PBE+U predicts that CuMn₃Rb₄F₁₂ [Amm2, no. 38] has a volume of 15.6 Å³ per atom.

PBEsol gives VTiBa₂S₆ [P-3m1, no. 164] (-0.75% [11-20] uniaxial strain) a strain-induced change in total energy of 0.345 meV atom⁻¹ and a uniaxial stress σ (positive in tension) of -0.579 GPa.

r2SCAN gives TaNb₂VO₈ [Cmm2, no. 35] (under biaxial strain of -1.5% in the (001) plane, other dimensions fixed) a DOS near E_F (about ±0.4 eV) of 0.301 states/eV per atom, a spin polarisation near the Fermi level of 71.60 %, a maximum spin magnetic moment on a single atom of 2.255 Bohr magnetons, a strain-induced change in total energy of 8.788 meV atom⁻¹ and a mean in-plane stress (negative in compression) of -7.980 GPa.

PBEsol gives Sc₂AgNaTe₄ [P4/mmm, no. 123] a volume of 25.6 Å³ per atom.

AM05 gives AlCu [R-3m, no. 166] a volume of 13.3 Å³ per atom. In experiments on AlCu (C2/m), the volume is 14.03 Å³/atom (diffraction).

PBE+D3 predicts that Zn₂PCl [P3m1, no. 156] (remark: without LO-TO splitting) has a highest phonon wavenumber at q = 0 (without LO–TO splitting) of 352 1/cm.

r2SCAN gives GaInNSb [Cm, no. 8] (remark: doubtful: it includes the strain energy of another functional's geometry) a formation enthalpy of 0.01 eV per atom.

PBE+D3(BJ) predicts that ReNb₂WS₈ [P-6m2, no. 187] has a formation enthalpy of -0.94 eV per atom.